Eu3Sb5O12 (I-43m): calculated and measured properties

Volume. Calculations give 16.61 Å³/atom with MACE-MPA-0 (machine-learned potential), 16.22 Å³/atom with DFT-r2SCAN and 15.9 Å³/atom with DFT-PBEsol. In the lab it is 16.80 Å³/atom (diffraction).

Lattice constant a. Calculations give 10.84 Å with DFT-PBEsol. In the lab it is 11.036 Å (diffraction).